Y6Ge3TeS2 [C2/m]; r2SCAN+rVV10; plasma frequency: 2.10 eV; rms Fermi velocity: 5.32 ×10⁵ m/s; resistivity times mean free path: 62.2 ×10⁻¹⁶ Ω m²; lowest plasma frequency: 1.89 eV; highest plasma frequency: 2.23 eV; resistivity times mean free path along best axis: 56.0 ×10⁻¹⁶ Ω m²
Ba2Pd5Bi3 [Ibam]; r2SCAN+rVV10; plasma frequency: 2.18 eV; rms Fermi velocity: 2.59 ×10⁵ m/s; resistivity times mean free path: 29.3 ×10⁻¹⁶ Ω m²; lowest plasma frequency: 1.72 eV; highest plasma frequency: 2.49 eV; resistivity times mean free path along best axis: 22.9 ×10⁻¹⁶ Ω m²
Zr5SnP2 [I4/mcm]; DFT (r2SCAN); plasma frequency: 2.38 eV; rms Fermi velocity: 2.26 ×10⁵ m/s; resistivity times mean free path: 21.4 ×10⁻¹⁶ Ω m²; lowest plasma frequency: 2.36 eV; highest plasma frequency: 2.42 eV; resistivity times mean free path along best axis: 19.9 ×10⁻¹⁶ Ω m²
TmZn2 [Imma]; DFT (r2SCAN); plasma frequency: 4.48 eV; rms Fermi velocity: 5.67 ×10⁵ m/s; resistivity times mean free path: 14.7 ×10⁻¹⁶ Ω m²; lowest plasma frequency: 3.84 eV; highest plasma frequency: 5.14 eV; resistivity times mean free path along best axis: 12.5 ×10⁻¹⁶ Ω m²
Zr2Ni7 [C2/m]; DFT (r2SCAN); plasma frequency: 3.23 eV; rms Fermi velocity: 2.58 ×10⁵ m/s; resistivity times mean free path: 13.3 ×10⁻¹⁶ Ω m²; lowest plasma frequency: 3.08 eV; highest plasma frequency: 3.45 eV; resistivity times mean free path along best axis: 11.9 ×10⁻¹⁶ Ω m²
Sc2AlSn2 [Immm]; DFT (r2SCAN); plasma frequency: 4.27 eV; rms Fermi velocity: 5.68 ×10⁵ m/s; resistivity times mean free path: 16.1 ×10⁻¹⁶ Ω m²; lowest plasma frequency: 2.83 eV; highest plasma frequency: 5.29 eV; resistivity times mean free path along best axis: 12.0 ×10⁻¹⁶ Ω m²
Y5Se5S2 [C2/m]; r2SCAN+rVV10; plasma frequency: 2.05 eV; rms Fermi velocity: 5.61 ×10⁵ m/s; resistivity times mean free path: 66.9 ×10⁻¹⁶ Ω m²; lowest plasma frequency: 1.01 eV; highest plasma frequency: 3.03 eV; resistivity times mean free path along best axis: 31.5 ×10⁻¹⁶ Ω m²
TiVRu2 [P4/mmm]; DFT (r2SCAN); plasma frequency: 5.09 eV; rms Fermi velocity: 4.17 ×10⁵ m/s; resistivity times mean free path: 8.90 ×10⁻¹⁶ Ω m²; lowest plasma frequency: 5.02 eV; highest plasma frequency: 5.23 eV; resistivity times mean free path along best axis: 8.08 ×10⁻¹⁶ Ω m²
Zr6C3ON2 [C2/m]; DFT (r2SCAN); plasma frequency: 4.86 eV; rms Fermi velocity: 6.80 ×10⁵ m/s; resistivity times mean free path: 14.9 ×10⁻¹⁶ Ω m²; lowest plasma frequency: 4.18 eV; highest plasma frequency: 5.68 eV; resistivity times mean free path along best axis: 11.4 ×10⁻¹⁶ Ω m²
Y5Mg [Cm]; DFT (r2SCAN); plasma frequency: 1.38 eV; rms Fermi velocity: 1.50 ×10⁵ m/s; resistivity times mean free path: 43.8 ×10⁻¹⁶ Ω m²; lowest plasma frequency: 1.07 eV; highest plasma frequency: 1.71 eV; resistivity times mean free path along best axis: 32.5 ×10⁻¹⁶ Ω m²
LaNbSn3 [P63/mmc]; DFT (r2SCAN); plasma frequency: 2.56 eV; rms Fermi velocity: 4.62 ×10⁵ m/s; resistivity times mean free path: 38.0 ×10⁻¹⁶ Ω m²; lowest plasma frequency: 2.35 eV; highest plasma frequency: 2.92 eV; resistivity times mean free path along best axis: 30.0 ×10⁻¹⁶ Ω m²
SrNiGe [P2_13]; DFT (r2SCAN); plasma frequency: 2.45 eV; rms Fermi velocity: 4.86 ×10⁵ m/s; resistivity times mean free path: 40.2 ×10⁻¹⁶ Ω m²
Sc3Ag2Au [P4/mmm]; DFT (r2SCAN); plasma frequency: 5.24 eV; rms Fermi velocity: 5.72 ×10⁵ m/s; resistivity times mean free path: 10.6 ×10⁻¹⁶ Ω m²; lowest plasma frequency: 4.92 eV; highest plasma frequency: 5.39 eV; resistivity times mean free path along best axis: 9.82 ×10⁻¹⁶ Ω m²
Rh6Pt [C2/m]; DFT (r2SCAN); plasma frequency: 8.07 eV; rms Fermi velocity: 5.15 ×10⁵ m/s; resistivity times mean free path: 4.15 ×10⁻¹⁶ Ω m²; lowest plasma frequency: 7.78 eV; highest plasma frequency: 8.22 eV; resistivity times mean free path along best axis: 4.01 ×10⁻¹⁶ Ω m²
Sr5SnGe2 [I4/mcm]; DFT (r2SCAN); plasma frequency: 0.50 eV; rms Fermi velocity: 1.93 ×10⁵ m/s; resistivity times mean free path: 434 ×10⁻¹⁶ Ω m²; lowest plasma frequency: 0.33 eV; highest plasma frequency: 0.56 eV; resistivity times mean free path along best axis: 325 ×10⁻¹⁶ Ω m²
SrRuO3 [R-3c]; DFT (r2SCAN); plasma frequency: 2.95 eV; rms Fermi velocity: 4.26 ×10⁵ m/s; resistivity times mean free path: 25.0 ×10⁻¹⁶ Ω m²; lowest plasma frequency: 2.94 eV; highest plasma frequency: 2.97 eV; resistivity times mean free path along best axis: 24.8 ×10⁻¹⁶ Ω m² [observed: SrRuO3 (Pnma): plasma energy = 3.41 eV (film, Drude-Lorentz fit to ellipsometry)]